orthorhombic Sn (Imma) by DFT (PBE) → atomic volume 28.4 Å3/atom [lab value: Sn (I41/amd): volume 27.05 Å³/atom (diffraction)]
rhombohedral Mn3ISn2N (R3m) by DFT (PBEsol) → D(E) averaged from about 0.2 eV below to about 0.2 eV above E_F 0.551 states/eV per atom, spin polarisation of the electronic states near the Fermi level -50.22 %, maximum spin magnetic moment on a single atom 1.757 μ_B
monoclinic WHfO4 (Pc), +0.8% biaxial strain in the (010) plane by DFT (PBE) → atomic volume 11.2 Å3/atom
cubic TiO2 (Fd-3m), -1.6% uniaxial strain along [001] by DFT (PBE) → atomic volume 24.7 Å3/atom [lab value: unstrained TiO2 (P42/mnm): volume 10.41 Å³/atom (diffraction)]
monoclinic In2SeS (Pm) by DFT-LDA (remark: doubtful: it includes the strain energy of another functional's geometry) → formation energy -0.53 eV/atom
Cd3MnSe4 (Pmm2) by DFT (PBEsol) → calculated energy band gap 0.56 eV
trigonal GeSi5C6 (P3m1) by DFT (PBE) → density 3.661 g/cc, average distance from each atom to its closest neighbor 1.903 Å, a-axis lattice constant 3.122 Å, c lattice constant 15.32 Å, average distance from the Ge site to its 4 nearest neighbors 1.954 Å
orthorhombic InSc3N4 (Cmmm), +2.4% biaxial strain in the (001) plane, other dimensions held by HSE06 hybrid DFT → calculated energy band gap 1.81 eV
rhombohedral Cu3InO2 (R-3m), at 2.5 GPa by DFT (PBEsol) → ΔV/V_0 -3.865 %
cubic TaGe (Fm-3m) by DFT (PBEsol) → density 11.94 g/cc, average distance from each atom to its closest neighbor 2.603 Å, a-axis lattice constant 5.205 Å, average distance from the Ta site to its 6 nearest neighbors 2.603 Å
hexagonal WP (P-6m2), -3% biaxial strain in the (0001) plane by DFT (PBE) → lowest zone-center optical phonon frequency (negative if imaginary) 404.5 cm-1
rutile-type TaO2 by DFT (PBE) → D(E) averaged from about 0.2 eV below to about 0.2 eV above E_F 0.417 states/eV per atom
trigonal Sn3TiSe8 (P-3m1) by PET-MAD-S 1.6 (machine-learned potential) (remark: doubtful: it includes the strain energy of another functional's geometry) → formation energy -0.60 eV/atom
antifluorite PbMg2, +3% uniaxial strain along [001], other dimensions held by PW91 (remark: without LO-TO splitting) → ω_max(Γ) 192 cm-1
tetragonal TaHfC2 (P4/mmm) by DFT (PBEsol) → density 13.77 g/cc, average distance from each atom to its closest neighbor 2.254 Å, a-axis lattice constant 3.203 Å, c lattice constant 4.508 Å, average distance from the Hf site to its 6 nearest neighbors 2.261 Å [lab value: Ta0.5Hf0.5C (alloy, rock salt, Fm-3m): density 13.6 g/cm³ (X-ray diffraction)]
trigonal Al2Nb3Hf3C4 (P3m1), at 2 GPa by DFT (PBE) → calculated energy band gap 0.00 eV
monoclinic MoZr4W3Si8 (Pm) by MACE-MPA-0 (machine-learned potential) → bulk modulus B_0 180 GPa
3R-InSe, -0.5% biaxial strain in the (0001) plane by PET-MAD-S 1.6+D3(BJ) (machine-learned potential) → atomic volume 29.0 Å3/atom
zinc-blende BSb by MACE-MPA-0 (machine-learned potential) → Hill shear modulus 60.40 GPa, aggregate Young's modulus Y (VRH) 158.3 GPa, second-order elastic constant C11 198.6 GPa, second-order elastic constant C12 109.7 GPa, second-order elastic constant C44 74.18 GPa, ν_H 0.311
cubic In3AlP4 (P-43m) by DFT (PBEsol) → atomic volume 24.0 Å3/atom
rhombohedral Al7Cu (R-3m) by PET-OMat-S (machine-learned potential) → formation energy -0.03 eV/atom
trigonal Zn2BeSSe2 (P3m1) by r2SCAN meta-GGA → calculated smallest direct gap 2.534 eV
rhombohedral Zn2Cd2MgS5 (R3m), at 4 GPa by HSE06+D3(BJ)-ATM → calculated smallest direct gap 2.770 eV
Ruddlesden-Popper Sr2TiO4 (I4/mmm), -1% uniaxial strain along [100] by r2SCAN meta-GGA → c lattice constant 12.65 Å, density 5.012 g/cc, average distance from each atom to its closest neighbor 2.110 Å, shortest O nearest-neighbour distance 1.928 Å, longest O bond length in the first coordination shell 1.996 Å, mean strain normal to the load axis 0.231 % [lab value: unstrained Sr2TiO4 (I4/mmm): a = 3.885, c = 12.59 Å (powder diffraction), density 4.7 g/cm³]